First-principles data

formula, symmetry, theory, bulk modulus calculated with the HSE06 hybrid functional [GPa], HSE06 shear modulus G [GPa], HSE06 Young's modulus [GPa], lab value
KNi2AlO6, P-31m, HSE06, 74, 37, 95, -
tetragonal Cs₂TiGa₂As₄, P4₂/mcm, HSE06, 29, 20, 50, -
LiYF4, I41/a, HSE06, 85, 36, 93, "bulk modulus = 81 GPa (Voigt average of ultrasonic elastic constants), shear modulus = 32 GPa, Young's modulus = 75 GPa (tetragonal, single crystal, 300 K)"
CaLu4ON4, I4/mmm, HSE06, 166, 133, 316, -